Simulation summary

## Al2TeO6 (P-31m, trigonal)
r2SCAN results
theoretical least direct gap: 2.49 eV

## Bi2Mg8O11 (P-1, triclinic)
HSE06 results
theoretical least direct gap: 2.75 eV
density: 5.57 g/cm³
energy above competing phases: 40 meV/atom

## BeAl2SbAsTe (P3m1)
r2SCAN+rVV10 results
theoretical least direct gap: 0.96 eV

## CuZnTeI (R3m)
HSE06 results
theoretical least direct gap: 2.46 eV
theoretical band gap with spin-orbit coupling: 2.19 eV

## AgCl (F-43m, cubic)
HSE06 results
theoretical least direct gap: 2.68 eV
experimental value: AgCl (phase not stated): smallest direct gap 5.46 eV (4.2 K, exciton peak plus binding energy, optical absorption)

## kesterite Cu2CdGeS4
HSE06 results
theoretical least direct gap: 1.67 eV
experimental value: Cu2CdGeS4 (orthorhombic wurtzite-like, Pmn21): band gap 2.05 eV (quoted from earlier experiment)

## BaAgScTe3 (Cmcm, orthorhombic)
HSE06 results
theoretical least direct gap: 1.38 eV
theoretical band gap with spin-orbit coupling: 0.79 eV

## R-Nb2O5
HSE06 results
theoretical least direct gap: 4.44 eV
experimental value: Nb2O5 (orthorhombic, Pbam): band gap 3.5 eV

## CsSe3S3 (P-1, triclinic)
HSE06 results
theoretical least direct gap: 1.82 eV

## CsCu2PS4 (Pmn21)
HSE06 results
theoretical least direct gap: 2.78 eV

## paramontroseite VO2 (Pnma, orthorhombic)
r2SCAN+U results
theoretical least direct gap: 1.13 eV

## GaAlS3 (P31c, trigonal)
r2SCAN results
theoretical least direct gap: 2.67 eV

## CsCuSnS3 (P4/mcc, tetragonal)
HSE06 results
theoretical least direct gap: 2.74 eV
density: 3.53 g/cm³
energy above competing phases: 17 meV/atom

## CuAl5TeS7 (P-3m1)
HSE06 results
theoretical least direct gap: 2.42 eV
theoretical band gap with spin-orbit coupling: 2.40 eV

## Gd2UO6 (P-3m1)
HSE06 results
theoretical least direct gap: 3.45 eV

## Rb3W2O8 (C2/c)
HSE06 results
theoretical least direct gap: 2.85 eV

## KNaCaTaAs3 (Pnma, orthorhombic)
HSE06 results
theoretical least direct gap: 1.67 eV

## ZnSnP2 (P-4m2, tetragonal)
HSE06 results
theoretical least direct gap: 1.40 eV
experimental value: ZnSnP2 (chalcopyrite, I-42d): band gap 1.45 eV

## NaLiO (P4/nmm)
HSE06 results
theoretical least direct gap: 4.68 eV

## BeThPO4N (P21/c, monoclinic)
HSE06 results
theoretical least direct gap: 6.00 eV

## Cu3Sc2InO6 (P63/mcm, hexagonal)
HSE06 results
theoretical least direct gap: 3.16 eV
theoretical band gap with spin-orbit coupling: 3.15 eV

## InAs2O6 (R3c, rhombohedral)
HSE06 results
theoretical least direct gap: 3.72 eV
theoretical band gap with spin-orbit coupling: 3.62 eV
density: 4.48 g/cm³
energy above competing phases: 89 meV/atom

## BiO(NO3) (Cmme, orthorhombic)
HSE06 results
theoretical least direct gap: 3.26 eV
theoretical band gap with spin-orbit coupling: 2.88 eV

## SrB2O3F2 (P31m, trigonal)
HSE06 results
theoretical least direct gap: 9.28 eV
theoretical band gap with spin-orbit coupling: 9.16 eV